DFT results

- HoRuGa3 (Pm-3m, cubic): r²SCAN (remark: 4f levels left out) computed bandgap energy 0.0 eV
- NaAcS2 (I4_1/amd, tetragonal): HSE06 computed bandgap energy 3.7 eV
- MgHg4Te5 (I-4, tetragonal): evGW0 computed bandgap energy 0.7 eV
- SrPd4As2 (P4_2/mnm, tetragonal): r²SCAN computed bandgap energy 0.0 eV
- Zn2TeS (I-42d): HSEsol computed bandgap energy 2.5 eV [measured: ZnS0.5Te0.5 (alloy): band gap 2.36 eV]
- CaBe2As2 (P-3m1): DD-r²SCANH with spin-orbit coupling computed bandgap energy 1.4 eV
- Ag2BiO3 (Pnn2): HSE06 computed bandgap energy 1.8 eV [measured: band gap 1.25 eV (orthorhombic Pnn2, ceramic, spectroscopic ellipsometry)]
- La4O4S3 (Amm2, orthorhombic): HSE06 computed bandgap energy 3.4 eV